Nb2GeSTe (space group P3m1) by rev-vdW-DF2 => volume 21.5 Å³ per atom
CsKSn2As2 (space group P3m1, trigonal) by PET-OMat-S+D3(BJ) (machine-learned potential) => volume 33.2 Å³ per atom
LuInCl6 (space group C2/m, monoclinic) by vdW-DF-cx => computed band gap 3.71 eV
Sr2PdPtAu2Al4 (space group Amm2, orthorhombic) by HSE03+SOC => computed band gap 0.00 eV
NaCl-type KBr, +1.5% [111] uniaxial strain by AM05 => computed band gap 4.52 eV; vs lab value: unstrained KBr (Fm-3m): band gap 7.3 eV (300 K)
Ca3Mg3In2Ga (space group P-62m, hexagonal) by DFT-HSE06 => computed band gap 0.00 eV
AgZnGa2 (space group Cmcm, orthorhombic) by DFT-PBEsol => density of states within about 0.2 eV of the Fermi level 0.274 states/eV per atom
Sr2Zn3Ga4Pb (space group P-4m2, tetragonal), +0.8% [110] uniaxial strain by DFT-PBEsol => density of states within about 0.2 eV of the Fermi level 0.335 states/eV per atom, energy relative to the unstrained cell 0.315 meV/atom, uniaxial stress, positive in tension 0.648 GPa
NaScTe2 (space group P63/mmc, hexagonal) by mTASK => electron effective mass 0.62 electron masses
WIr4 (space group I4/m, tetragonal) by DFT-PBEsol => density of states within about 0.2 eV of the Fermi level 0.823 states/eV per atom
IrIn6O12 (space group R-3, rhombohedral), +1% [0001] uniaxial strain by DFT-PBEsol => volume 12.3 Å³ per atom
Mg3Be4STe6 (space group R3m) by MACE-MPA-0 (machine-learned potential) (remark: without LO-TO splitting) => highest zone-center phonon 504 cm⁻¹
Fe4Pd3 (space group I4/mmm) by DFT-PBEsol => density of states within about 0.2 eV of the Fermi level 0.724 states/eV per atom, spin polarisation near the Fermi level -60.88 %, largest spin moment on one atom 2.877 μB
K5AgO2Te (space group P4/mmm) by AK13 => computed smallest direct gap 3.681 eV
Pt3Ag7 (space group C2/m, monoclinic), (001) in-plane biaxial strain of +1.5% by r²SCAN+SOC => density of states within about 0.2 eV of the Fermi level 0.334 states/eV per atom
Nb8Co (space group Fmmm, orthorhombic), at a pressure of 4 GPa by DFT-PBEsol => volume 16.3 Å³ per atom
Na2SiS3 (space group Cmc21, orthorhombic) by DFT-r2SCAN => volume 23.8 Å³ per atom
Cd2Hg4S3Se3 (space group P3m1) by DFT-HSE06 => electron effective mass 0.05 electron masses
Y4Ag3In (space group P4/mmm, tetragonal) by PET-MAD-S 1.6 (machine-learned potential) (remark: without LO-TO splitting) => highest zone-center phonon 152 cm⁻¹
VPO5 (space group P4/nmm, tetragonal), initial space group P4/nmm by DFT-PBEsol => volume 12.0 Å³ per atom; vs lab value: VPO5 (Pnma): volume 11.87 Å³/atom (diffraction)
CsVCl6 (space group F-43m) by MS-B86bl => volume 42.8 Å³ per atom
Ti3MoCo2Si2Ge (space group Imm2, orthorhombic) by DFT-r2SCAN => volume 13.7 Å³ per atom
YMnFeSi2 (space group C2, monoclinic) by optPBE-vdW (remark: doubtful: it includes the strain energy of another functional's geometry) => energy relative to the I-4m2 order 13.48 meV/atom
BaMoS3 (space group Pm-3m, cubic) by DFT-PBEsol (remark: doubtful) => transverse speed of sound in a polycrystal 2.715 km/s, elastic Debye temperature 326.6 K
CrPSiO (space group Pmc21), spins up-down-up-down by optPBE-vdW => magnetic moment 0.00 μB per atom
Zn8SeS3Te4 (space group C2, monoclinic) by DFT-PBEsol => electron effective mass 0.11 electron masses
BaHgGe (space group P63/mmc) by SevenNet-0 (machine-learned potential) => formation energy -0.56 eV per atom
Ag4SnGeS6 (space group Cm, monoclinic), at a pressure of 8 GPa by PET-OMAD-S (machine-learned potential) => volume 19.1 Å³ per atom
alpha-O, initial space group C2/m by DD-RSH-CAM => magnetic moment 1.00 μB per atom
TaFeAs (space group P-62m, hexagonal) by DFT-r2SCAN (remark: doubtful: it relaxed to a cell whose proportions differ from the given one's by over 8%) => density of states within about 0.2 eV of the Fermi level 0.372 states/eV per atom, spin polarisation near the Fermi level 20.87 %, shear modulus (Hill average) 80.52 GPa, Young's modulus (Hill average) 212.9 GPa, elastic constant C11 273.8 GPa, elastic constant C12 140.2 GPa
Mo2Re2S3Te5 (space group P3m1), at 2 GPa by DFT-HSE06 => density of states within about 0.4 eV of the Fermi level 0.240 states/eV per atom, spin polarisation near the Fermi level 40.24 %, largest spin moment on one atom 0.750 μB
Mg2Nb2O7 (space group C2/m, monoclinic) by MACE-MPA-0 (machine-learned potential) => volume 14.0 Å³ per atom